DFT results

According to DFT (r2SCAN), RuFe (space group #166) (remark: not the ground state) has a density of states within about 0.2 eV of the Fermi level of 1.236 states/eV per atom, a mean Fermi velocity of 3.668 10⁵ m/s, a spin polarisation near the Fermi level of -8.46 % and a largest spin moment on one atom of 2.856 μB. At the DFT (PBE) level, tungsten dinitride (space group #194) (uniaxial strain ε = -2.4% along [0001]) shows a lowest optical phonon at the zone centre (negative if imaginary) of 119.3 cm⁻¹, a mean electronic relative permittivity of 14.18 and a long-wavelength refractive index (mean over directions) of 3.766. At the PET-MAD-S 1.6 (machine-learned potential) level, K2HF (space group #123) ((110) in-plane biaxial strain of +2%) shows a volume of 20.8 Å³ per atom. At the TPSS level, In2GaBSb4 (space group Pm) shows a density of states within about 0.2 eV of the Fermi level of 0.057 states/eV per atom. According to PBE+D3(BJ), Al2Se2Te (space group #160) (in the unit cell of Ga2Se2Te) has a mean distance to the nearest neighbour of 2.603 Å and a mean distance from the Al site to its 6 nearest neighbours of 2.666 Å. According to DFT (PBE), InGaSbAs (space group #156) has a formation energy of -0.12 eV per atom. At the MACE-MPA-0 (machine-learned potential) level, rock-salt indium nitride (space group #225) shows a shear modulus (Hill average) of 93.68 GPa, a Young's modulus (Hill average) of 237.3 GPa, an elastic constant C11 of 273.1 GPa, an elastic constant C12 of 117.8 GPa and an elastic constant C44 of 106.2 GPa. According to DFT (PBE), MgCd2STe2 (space group #44) (remark: without LO-TO splitting) has a highest zone-center phonon of 290 cm⁻¹. At the DFT (PBEsol) level, MnCu3 (space group #65) (remark: not the ground state) shows a density of states within about 0.2 eV of the Fermi level of 0.469 states/eV per atom, a mean Fermi velocity of 4.316 10⁵ m/s, a spin polarisation near the Fermi level of -29.93 % and a largest spin moment on one atom of 3.172 μB. According to DFT (PBE), Cr2HfZrN4 (space group Cmmm) (-3% biaxial strain in the (001) plane) has a lattice constant a of 6.080 Å, a lattice constant b of 8.513 Å, a lattice constant c of 3.186 Å, a density of 8.655 g/cm³, a mean distance to the nearest neighbour of 2.125 Å and a shortest distance from Zr to its first shell of neighbours of 2.141 Å. According to DFT (LDA), ZrAl (space group P4/mmm) (-1.6% uniaxial strain along [001]) has a volume of 18.3 Å³ per atom. At the DFT (PBEsol) level, Sn3SiGe5C9 (space group P31m) (-2% biaxial strain in the (0001) plane) (remark: doubtful) shows an energy relative to the unstrained cell of 14.32 meV/atom. At the PET-OMat-S (machine-learned potential) level, Al3V3N8 (space group #174) shows an elastic constant C44 of 38.18 GPa. According to CHGNet 0.3.0 (machine-learned potential), CrVS4 (space group #74) (P = 2 GPa) has a volume of 16.8 Å³ per atom. According to MACE-MPA-0+D3(BJ) (machine-learned potential), Ba2ZrPbO6 (space group #225) has a longitudinal speed of sound in a polycrystal of 5.671 km/s, a transverse speed of sound in a polycrystal of 3.136 km/s and an elastic Debye temperature of 416.1 K. According to DFT (PBE), a 2D sheet of Sn2ZrS6 has a mean distance to the nearest neighbour of 2.592 Å, a height between the outermost atoms of 2.936 Å, a lattice constant a of 6.420 Å and a mean distance from the Zr site to its 6 nearest neighbours of 2.606 Å. According to revPBE, Pt (space group Fm-3m) has a density of states within about 0.2 eV of the Fermi level of 1.888 states/eV per atom, a mean Fermi velocity of 4.107 10⁵ m/s, a Drude plasma energy (mean over directions) of 8.491 eV and a resistivity times mean free path, ρλ (mean over directions) of 3.605 10⁻¹⁶ Ω m². Experiment gives it a plasma energy of 6.6 eV (300 K, infrared Drude fit). According to DFT (r2SCAN), YScGaN3 (space group #156) (in the unit cell of YScInN3) has a hole mass (harmonic mean over directions) of 0.645 m_e. According to PET-OMat-S (machine-learned potential), AgNi3InBi (space group P-6m2) has a lowest optical phonon at the zone centre (negative if imaginary) of -53.60 cm⁻¹. According to DFT (LDA), a sheet of WMoSe4 (+2% biaxial strain in its plane) has an ionization energy of 5.39 eV. According to DFT (r2SCAN), PdNiGe2 (space group #31) ((001) in-plane biaxial strain of +0.75%) has a volume of 14.9 Å³ per atom. According to mBJ, Si2GeO6 (space group C222) (-1% biaxial strain in the (010) plane) (remark: doubtful) has a hole mass (harmonic mean over directions) of 3.711 m_e. At the rSCAN level, AuAg3In (space group R3m) (+0.75% biaxial strain in the (0001) plane) (remark: doubtful) shows a density of states within about 0.2 eV of the Fermi level of 0.313 states/eV per atom. According to revPBE+D3(BJ), MgTe (space group F-43m) has a calculated smallest direct gap of 2.754 eV. Measurements on MgTe (F-43m) find a band gap of 3.5 eV (quoted in the Experimental column of Table 1).